Calculated properties

formula  symmetry  case  experiment  functional  remark  result
PtTaSe₂Te₂  -  two-dimensional crystal  -  optB86b-vdW  -  DOS within ~0.2 eV of E_F 0.553 states/eV per atom
C₁₈H₁₂N₆NiS₄  P1̄, No. 2  at 1 GPa  C18H12N6NiS4 (P-1) at ambient pressure: volume = 12.39 Å³/atom (15 K, diffraction)  LDA  -  mean atomic volume 10.8 A^3/atom
RhNaF₆  R3̄, No. 148  -0.5% (0001) biaxial strain  -  SevenNet-l3i5 (machine-learned potential)  -  mean atomic volume 15.5 A^3/atom
VSe3  Cmcm  at 1 GPa  -  r²SCAN+D3(BJ)  -  mean atomic volume 19.0 A^3/atom
BaSrCrNbO6  F-43m  spins alternating (001) planes  -  DD-RSH-CAM  -  max. atomic spin moment m_s 2.895 Bohr magnetons
CoNi2Cu3Al6  Pm  +4.5% biaxial strain in the (001) plane  -  PET-OMat-S (machine-learned potential)  -  mean atomic volume 13.1 A^3/atom
C₁₆H₁₀CdN₄O₂  P1̄, No. 2  -  -  rVV10  -  calculated minimum direct band gap 2.385 eV
Pt₂MnTi  P4/mmm, No. 123  lattice fixed to that of ZrMnPt₂  -  LDA (VWN)  -  magnetization M 0.71 μ_B/atom
SiSSe  P2221  -  -  TASK  -  calculated E_g 2.36 eV
CaMgZn2Se4  Imm2  -  -  r²SCAN  -  formation energy from the elements -1.20 eV/atom
PbGe₇  P4̄m2, No. 115  -  -  r²SCAN  -  mass per unit volume 5.967 g/cc; mean nearest-neighbour (NN) spacing 2.506 Å; cell length a 4.113 Å; c-axis length 11.77 Å; ⟨d⟩ from the Pb site to its 4 NNs 2.670 Å
rhombohedral AlBiO₃  -  +0.5% (112̄0) biaxial strain  -  HSE06  -  mean atomic volume 11.2 A^3/atom
NiCoFe₃Mn  Amm2, No. 38  -  -  GGA-PBEsol  -  formation energy from the elements 0.09 eV/atom
CuAgRh₄  Amm2, No. 38  -  -  HISS  -  DOS within ~0.2 eV of E_F 0.644 states/eV per atom
ZrTiPt10P2  I4/mmm  -  -  optPBE-vdW  -  formation energy from the elements -0.70 eV/atom
NiV  P4/mmm, No. 123  -  -  LDA  doubtful: it includes the strain energy of another functional's geometry  formation energy from the elements -0.21 eV/atom